YZrTe2 [R-3m] (at 6 GPa) was studied in DFT (PBE), where its calculated band gap equals 0.00 eV.
Zr3TiN2 [Pm] (+1.2% biaxial strain in the (010) plane) was studied in DFT (PBEsol), where its volume equals 15.1 Å³/atom.
L12 LaPd3 [Pm-3m] was studied in DFT (PBE), where its volume equals 18.9 Å³/atom. As measured, it has a volume of 18.89 Å³/atom (diffraction).
Pb6S3Se2Te [P4/mmm] (at 2 GPa) was studied in DFT (PBEsol), where its volume equals 27.0 Å³/atom.
Within SevenNet-0 (machine-learned potential), niobium nitride [I41md] is found to have an elastic constant C44 of 128.6 GPa, a Poisson's ratio (Hill average) of 0.298, a longitudinal speed of sound in a polycrystal of 7.913 km/s, a transverse speed of sound in a polycrystal of 4.243 km/s and an elastic Debye temperature of 632.8 K. In experiments on NbN (hexagonal epsilon-NbN, P63/mmc), the Poisson's ratio is 0.272 (ceramic, 300 K, ultrasonic interferometry), the longitudinal speed of sound is 8.77 km/s (ceramic, 300 K, ultrasonic interferometry) and the transverse speed of sound is 4.91 km/s (ceramic, 300 K, ultrasonic interferometry). In experiments on NbN (phase not stated), the Debye temperature is 309 K.
TaHfPt2Te8 [P2/m] was studied in DFT (PBEsol), where its density equals 9.164 g/cm³, its mean distance to the nearest neighbour equals 2.735 Å, its lattice constant a equals 5.980 Å, its lattice constant b equals 7.856 Å, its lattice constant c equals 6.829 Å and its β of the conventional cell equals 90.44 °.
Within DFT (PBEsol), Ti2CoCuSn2 [P3m1] is found to have a formation energy of -0.36 eV/atom.
Within DFT (PBE), Y3Si2Br [P-3m1] is found to have a calculated band gap of 0.00 eV.
IrCuAl2 [P4/mmm] was studied in MACE-MPA-0 (machine-learned potential), where its formation energy equals -0.58 eV/atom.
Ta4Si3Ge [Pmmm] was studied in DFT (PBEsol), where its density of states within about 0.2 eV of the Fermi level equals 0.432 states/eV per atom.
ScCu2GaO4 [P-3m1] (+3% biaxial strain in the (0001) plane, other dimensions held) was studied in DFT (PBEsol), where its energy relative to the unstrained cell equals 17.51 meV/atom and its mean in-plane stress, positive in tension equals 7.818 GPa.
Cu2Co3Ni3 [P4mm] was studied in EAM (force field), where its elastic constant C44 equals 108.9 GPa.
Within PBE+D3(BJ), Al4Se3S [P3m1] (+0.8% biaxial strain in the (0001) plane) (remark: without LO-TO splitting) is found to have a highest zone-center phonon frequency of 467 cm-1.
Within r2SCAN meta-GGA, Tc2Al [I4/mmm] (-0.75% uniaxial strain along [001]) is found to have a volume of 13.9 Å³/atom.
NbCoSi [P-62m] was studied in PET-OMat-S (machine-learned potential), where its volume equals 13.6 Å³/atom.
SnSi4C5 [Imm2] (+0.5% biaxial strain in the (001) plane) was studied in mBJ (remark: doubtful), where its mean electron effective mass equals 0.33 m_e.
Nb6WC2O5 [P3m1] was studied in PET-OMAD-S (machine-learned potential), where its elastic constant C11 equals 370.6 GPa, its elastic constant C12 equals 124.1 GPa, its elastic constant C13 equals 40.79 GPa, its elastic constant C33 equals 76.57 GPa and its elastic constant C44 equals -45.43 GPa.
Within DFT (PBEsol), MoCoAl10 [R-3] is found to have a density of states within about 0.4 eV of the Fermi level of 0.470 states/eV per atom.
tantalum tetrachloride [P4/mcc] was studied in r2SCAN meta-GGA, where its volume equals 29.5 Å³/atom. In the lab, TaCl4 (C2/m) shows a volume of 24.57 Å³/atom (diffraction).
Within MEAM (force field), titanium nitride (+0.75% biaxial strain in the (110) plane) is found to have an energy relative to the unstrained cell of 2.154 meV/atom and a mean in-plane stress, positive in tension of 4.758 GPa.
CaZnO2 [R3m] was studied in MACE-MPA-0+D3(BJ) (machine-learned potential), where its bulk modulus equals 97 GPa.
Ta8Nb2Ge5 [C2/m] was studied in WC (remark: doubtful: it includes the strain energy of another functional's geometry), where its formation energy equals 0.04 eV/atom.
MgAg4Sn [F-43m] (on the lattice of MgCu4Sn) was studied in DFT (PBE) (remark: doubtful), where its density of states within about 0.2 eV of the Fermi level equals 0.126 states/eV per atom.
Pb2ScTaS6 [C2/m] (-0.5% uniaxial strain along [100]) was studied in PET-OMat-S (machine-learned potential), where its volume equals 23.1 Å³/atom.